Computed values

Measurements on TlCr5Se8 (C2/m) find a = 18.699, b = 3.594, c = 8.942 Å (diffraction, on the paper's own axes). revPBE+D3 predicts that pseudo-hollandite TlCr₅Se₈ (remark: D3 may have made this false) has a unit-cell edge length a of 18.302 angstrom, a lattice constant b of 3.652 angstrom, a lattice parameter c of 9.044 angstrom and a unit-cell angle β of 103.92 degrees.
In the lab, MnMoO4 (C2/m) shows a = 10.469, b = 9.516, c = 7.143 Å (single crystal, single-crystal X-ray diffraction, on the paper's own axes). vdW-DF-cx gives α-manganese molybdate a unit-cell edge length a of 10.421 angstrom, a lattice constant b of 9.415 angstrom, a lattice parameter c of 7.123 angstrom and a unit-cell angle β of 107.13 degrees.